DFT results

- trigonal Hg3Cd3S3TeSe2 (space group P31m): Stillinger-Weber (force field) average volume per atom 27.3 Å³ per atom
- monoclinic Ga2Al4PAs2Sb3 (space group Pm): PBE average volume per atom 26.2 Å³ per atom
- ZrPtGe2 (space group Pmn21): PBE average volume per atom 18.1 Å³ per atom
- orthorhombic AlInCu (space group Fmmm): PBEsol average volume per atom 16.9 Å³ per atom
- InTe (space group P63/mmc): PET-OMat-S+D3(BJ) (machine-learned potential) average volume per atom 35.5 Å³ per atom [observed: InTe (Fm-3m): volume = 29.22 Å³/atom (diffraction)]
- orthorhombic Cd4SSeTe2 (space group Pmm2): PET-MAD-S 1.6+D3(BJ) (machine-learned potential) average volume per atom 30.4 Å³ per atom
- monoclinic Ga2AlIn3Sb6 (space group C2): PET-OMAD-S (machine-learned potential) average volume per atom 31.6 Å³ per atom
- anatase-type zirconium(IV) oxide (space group I41/amd): PBE average volume per atom 14.5 Å³ per atom [observed: ZrO2 (P21/c): volume = 11.73 Å³/atom (298 K, diffraction)]
- rhombohedral Ti3YO6 (space group R3): SevenNet-l3i5 (machine-learned potential) average volume per atom 11.6 Å³ per atom
- trigonal Li2SnF6 (lithium hexafluorostannate) (space group P-31m): PET-MAD-S 1.6 (machine-learned potential) average volume per atom 10.6 Å³ per atom
- rhombohedral elemental bismuth (space group R-3m): PBE average volume per atom 36.7 Å³ per atom [observed: volume = 35.38 Å³/atom (diffraction)]
- orthorhombic NiCoGeSi (space group Pmn21): PET-OMat-S (machine-learned potential) average volume per atom 12.7 Å³ per atom
- tetragonal Al4CoRh2Ru (space group P4mm): PBEsol average volume per atom 12.7 Å³ per atom
- M'-type lutetium orthotantalate: PBEsol average volume per atom 11.5 Å³ per atom [observed: volume = 11.92 Å³/atom (diffraction)]
- monoclinic InAlGa2Li4O8 (space group C2): SevenNet-l3i5 (machine-learned potential) average volume per atom 12.0 Å³ per atom
- monoclinic Nb3Ta3As5P (space group Cm): PET-OMat-S (machine-learned potential) average volume per atom 17.5 Å³ per atom
- A-type Lu2O3 (space group P-3m1): PET-OMAD-S (machine-learned potential) average volume per atom 12.3 Å³ per atom [observed: Lu2O3 (I213): volume = 13.94 Å³/atom (diffraction)]
- AgNiIn (space group I4mm): r²SCAN average volume per atom 16.0 Å³ per atom
- rocksalt zinc monoxide: SevenNet-0 (machine-learned potential) average volume per atom 10.2 Å³ per atom [observed: ZnO (P63mc): volume = 11.90 Å³/atom (293 K, diffraction)]
- cubic Li4Ag3NaS4 (space group P-43m): PBE average volume per atom 18.5 Å³ per atom
- PdSe2 (space group Pa-3): PBE average volume per atom 20.5 Å³ per atom [observed: PdSe2 (Pbca): volume = 21.20 Å³/atom (diffraction)]
- trigonal Mg2AsI (space group P3m1): PET-OMat-S (machine-learned potential) average volume per atom 27.3 Å³ per atom
- tetragonal Li4NH (lithium nitride hydride) (space group I41/a): SevenNet-0 (machine-learned potential) average volume per atom 9.8 Å³ per atom [observed: volume = 9.79 Å³/atom (293 K, diffraction)]
- TiO2 (space group P3221): PBEsol average volume per atom 19.7 Å³ per atom [observed: TiO2 (P42/mnm): volume = 10.40 Å³/atom (diffraction)]
- tetragonal rutile vanadium(IV) oxide: LDA average volume per atom 9.4 Å³ per atom [observed: volume = 9.77 Å³/atom (diffraction)]
- Ba2ZrTiO6 (space group P4mm): rigid-ion Morse (force field) (remark: doubtful) average volume per atom 13.8 Å³ per atom
- rhombohedral InSbSe3 (space group R3m): PET-MAD-S 1.6+D3(BJ) (machine-learned potential) average volume per atom 25.8 Å³ per atom
- hexagonal MoBaS3 (space group P63/mmc): CHGNet 0.3.0 (machine-learned potential) (remark: doubtful: it relaxed to a cell whose proportions differ from the given one's by over 8%) average volume per atom 23.1 Å³ per atom
- In3P2Sb (space group Imm2): PBEsol average volume per atom 28.0 Å³ per atom
- trigonal HgCd2SeTe2 (space group P3m1): LDA average volume per atom 31.7 Å³ per atom
- monoclinic Sn2AsPCl2 (space group Pm): r2SCAN+D3(BJ) average volume per atom 29.5 Å³ per atom
- TiNbC (space group P3m1): PET-MAD-S 1.6 (machine-learned potential) average volume per atom 13.6 Å³ per atom